Task: estimate the HSE06 result for Na2Al2SSe3 (space group C2).
Answer: computed widest gap near the Fermi level 3.917 eV and computed gap between filled and empty levels 3.917 eV

Q: What does HSE06 give for Sr_La in La3Cu3Sb4 (space group I-43d) (on 1 of 12 sublattice sites)?
A: The computed widest gap near the Fermi level is 0.495 eV and the computed gap between filled and empty levels is 0.000 eV.

Q: What does CAM-B3LYP give for copper zinc silicon sulfide (space group Pmn2_1)?
A: The computed widest gap near the Fermi level is 5.510 eV and the computed gap between filled and empty levels is 5.510 eV.
Measurements on it find a band gap of 2.94 eV (orthorhombic, wurtzite-derived).

Task: estimate the HSE06 result for a neutral Ga-on-In antisite (site 5 of 5) in In5Ga2As7 (space group P1) (28-atom cell).
Answer: computed widest gap near the Fermi level 0.501 eV and computed gap between filled and empty levels 0.501 eV

Task: estimate the HSE06 result for P substituting for Ti in cubic TiS2 (space group Fd-3m) (1 in 16).
Answer: computed widest gap near the Fermi level 0.231 eV and computed gap between filled and empty levels 0.000 eV
Measurements on TiS2 (P-3m1) find a band gap of 0.3 eV (give or take 0.1, an indirect gap, at an unstated temperature, by angle-resolved photoemission, on a nearly stoichiometric sample).

Task: estimate the r2SCAN result for neutral Ag_i in KAgZrF6 (space group P312) (simulation box of 27 atoms).
Answer: computed widest gap near the Fermi level 1.793 eV and computed gap between filled and empty levels 0.270 eV

Task: estimate the HISS+SOC result for InGaPSb (space group Cm).
Answer: computed widest gap near the Fermi level 0.683 eV and computed gap between filled and empty levels 0.683 eV

Q: What does LC-ωPBE give for Mn substituting for Re (7-fold site) in ReI3 (space group P21/m) (1 in 6) (remark: doubtful: the cells may be in different spin or electronic states, so their differences needn't come from the stated change)?
A: The computed widest gap near the Fermi level is 3.775 eV, the computed gap between filled and empty levels is 3.775 eV and the largest spin moment on one atom is 3.955 μB.

Task: estimate the GW (G₀W₀@r2SCAN) result for Ba2LaTaO6 (space group R-3).
Answer: computed widest gap near the Fermi level 5.214 eV and computed gap between filled and empty levels 5.214 eV

Task: estimate the HSE06 result for As substituting for Se in SrLaAgSeTe2 (space group Cmcm) (1 in 6).
Answer: computed widest gap near the Fermi level 1.408 eV and computed gap between filled and empty levels 0.000 eV

Task: estimate the HSE06 result for GaAlBP3 (space group P3m1).
Answer: computed widest gap near the Fermi level 1.687 eV and computed gap between filled and empty levels 1.687 eV

Task: estimate the r2SCAN0 result for Nb_V (site 2 of 2) in HfV2MoO10 (space group Pmn2_1) (on 1 of 4 sublattice sites).
Answer: computed widest gap near the Fermi level 4.643 eV and computed gap between filled and empty levels 4.643 eV

Task: estimate the r2SCAN result for Se_Si (site 2 of 2) in y-yttrium disilicate (on 1 of 8 sublattice sites).
Answer: computed widest gap near the Fermi level 5.380 eV and computed gap between filled and empty levels 5.380 eV

Q: What does LDA give for ordered Ga0.75Al0.25Se (space group P3m1)?
A: The computed widest gap near the Fermi level is 0.894 eV and the computed gap between filled and empty levels is 0.894 eV.

Task: estimate the HSE06@PBE result for perovskite cesium calcium hydride.
Answer: computed widest gap near the Fermi level 4.379 eV and computed gap between filled and empty levels 4.379 eV

Q: What does HISS give for Cs2Al2P2O9 (space group P-1)?
A: The computed widest gap near the Fermi level is 7.777 eV and the computed gap between filled and empty levels is 7.777 eV.

Q: What does PBE0-1/3 give for vanadium on the titanium site in ferric titanate (space group C2/c) (on 1 of 4 sublattice sites)?
A: The computed widest gap near the Fermi level is 4.670 eV, the computed gap between filled and empty levels is 4.670 eV, the net spin moment of the cell is 1 μB and the largest spin moment on one atom is 4.129 μB.
When undoped Fe2TiO5 (Cmcm) is measured, the band gap is 2.2 eV.

Q: What does r2SCAN give for Se_Ga in 2H-gallium phosphide (on 1 of 24 sublattice sites)?
A: The computed widest gap near the Fermi level is 0.495 eV and the computed gap between filled and empty levels is 0.000 eV.
Experiment gives GaP (wurtzite, P63mc) a band gap of 2.13 eV (nanostructure, 4 K).

Task: estimate the LC-ωPBE result for neutral Va_Cr in YCrO4F (space group C2/m) (simulation box of 28 atoms) (remark: doubtful).
Answer: computed widest gap near the Fermi level 7.070 eV

Task: estimate the r2SCAN result for Au substituting for Ge in Sn4GeTe5 (space group I4) (1 in 4).
Answer: computed widest gap near the Fermi level 0.325 eV and computed gap between filled and empty levels 0.000 eV

Task: estimate the CAM-B3LYP result for a neutral O vacancy (site 1 of 3) in La2MnNiO6 (space group P21/c) (40-atom cell).
Answer: computed widest gap near the Fermi level 4.187 eV, computed gap between filled and empty levels 4.187 eV, net spin moment of the cell 20 μB and largest spin moment on one atom 3.328 μB
In experiments on undoped La2MnNiO6 (monoclinic B-site ordered double perovskite, P21/c), the band gap is 1.42 eV (ceramic, UV-visible absorption).

Task: estimate the TPSSh result for neutral Va_As (site 4 of 4) in ordered AlP0.5As0.5 (space group P3m1) (simulation box of 64 atoms) (remark: doubtful).
Answer: computed widest gap near the Fermi level 0.657 eV, net spin moment of the cell 0.500 μB and largest spin moment on one atom 0.047 μB

Task: estimate the SCAN+rVV10 result for Si_As (next to 4 Ga) in InGa2P2As (space group Pmm2) (on 1 of 4 sublattice sites).
Answer: computed widest gap near the Fermi level 0.922 eV and computed gap between filled and empty levels 0.000 eV

Task: estimate the HSE06 result for Hg_Na (6-fold site) in Na2ZnGe2S6 (space group Cc) (on 1 of 8 sublattice sites).
Answer: computed widest gap near the Fermi level 1.363 eV, computed gap between filled and empty levels 0.852 eV, net spin moment of the cell 1 μB and largest spin moment on one atom 0.334 μB
Measurements on undoped Na2ZnGe2S6 (Cc) find a band gap of 3.25 eV.